First-principles data

## VReFe4 in F-43m, -2% biaxial strain in the (001) plane
r²SCAN results
remark: doubtful
volume: 12 Å^3/atom

## Sr2Ti2Sb2OF2 in I4/mmm, tetragonal
SevenNet-0 (machine-learned potential) results
volume: 20 Å^3/atom

## AgSnGe2Te4 in P2/m, +0.75% uniaxial strain along [010]
GGA-PBEsol results
volume: 26 Å^3/atom

## HfTi3SiC2 in Cmcm, orthorhombic
GGA-PBEsol results
volume: 13 Å^3/atom

## Fe6Al2N in P4/mmm, tetragonal
PET-OMat-S (machine-learned potential) results
volume: 11 Å^3/atom

## Co6SiGe3 in Cm, monoclinic, -3.6% uniaxial strain along [001]
r²SCAN results
volume: 12 Å^3/atom

## SnPo in F-43m
r²SCAN results
volume: 48 Å^3/atom

## ZrGe2 in P4/nmm
rSCAN results
volume: 19 Å^3/atom
measured: ZrGe2 (Cmcm): volume = 17.78 Å³/atom (diffraction)

## In2ScN3 in P3m1, trigonal
r²SCAN results
volume: 15 Å^3/atom

## Zr4B2SbS in P-6m2
HISS results
volume: 17 Å^3/atom

## Mg3ZnSTe3 in R3m, rhombohedral
GGA-PBEsol results
volume: 29 Å^3/atom

## HfNbO4 in Pc
r²SCAN results
remark: doubtful: differences from other cells or methods may come from unequal k-meshes, smearings or other settings
volume: 11 Å^3/atom

## SiO2 in Ama2, orthorhombic, at 4 GPa
HSE results
volume: 14 Å^3/atom
measured: SiO2 (P3121) at ambient pressure: volume = 12.62 Å³/atom (diffraction)

## BaSrAs2O6 in Cm, monoclinic
GGA-PBEsol results
volume: 14 Å^3/atom

## Ba2MgS2Br2 in I4/mmm, tetragonal, +3.6% biaxial strain in the (001) plane
DFT-LDA results
volume: 29 Å^3/atom

## Mn6B2Si in Immm, orthorhombic, -2.4% biaxial strain in the (100) plane
MACE-MPA-0 (machine-learned potential) results
volume: 9 Å^3/atom

## CoRh3Bi4P4 in P1, triclinic
r²SCAN results
volume: 19 Å^3/atom

## TaNbNi3 in P4mm, tetragonal
r²SCAN results
volume: 14 Å^3/atom

## Cr7Pt in I4/mmm, tetragonal
MACE-MPA-0 (machine-learned potential) results
volume: 13 Å^3/atom

## TiMoCN in R3m, rhombohedral, at 6 GPa
r²SCAN results
volume: 10 Å^3/atom

## Cu2ZnSi2 in C2/m, monoclinic, -2% biaxial strain in the (001) plane
GGA-PBEsol results
volume: 14 Å^3/atom

## WRh in Pmma, orthorhombic
HSE results
volume: 14 Å^3/atom

## Hf3ZrP4O2 in Amm2
GGA-PBEsol results
volume: 25 Å^3/atom

## KMg4PAs2 in P4/mmm, tetragonal, at 1 GPa
r²SCAN results
volume: 24 Å^3/atom

## Na6PO5Br in F-43m
SG4 results
volume: 16 Å^3/atom

## SrPbLa2CoTe2O12 in R3, rhombohedral
r2SCAN+rVV10 results
volume: 13 Å^3/atom

## C7H4Cl2O in P21, monoclinic
HSE06+D3 results
volume: 13 Å^3/atom
measured: volume = 12.56 Å³/atom (120 K, diffraction)

## AuIn2 in Pnma, orthorhombic, -0.8% biaxial strain in the (100) plane
PET-OMat-S (machine-learned potential) results
volume: 23 Å^3/atom
measured: unstrained AuIn2 (Fm-3m): volume = 22.91 Å³/atom (diffraction)

## Mo3PtS7Te in Pm, monoclinic, +2.4% uniaxial strain along [100]
rev-vdW-DF2 results
volume: 20 Å^3/atom

## Fe6InSb in P4/mmm, tetragonal, +1.2% biaxial strain in the (001) plane
HSE results
remark: doubtful
volume: 15 Å^3/atom

## K2CdSn in Cmcm, orthorhombic
SevenNet-0 (machine-learned potential) results
volume: 39 Å^3/atom

## InAl7N2P6 in Pmm2, -2.4% uniaxial strain along [010]
PET-OMAD-S (machine-learned potential) results
volume: 18 Å^3/atom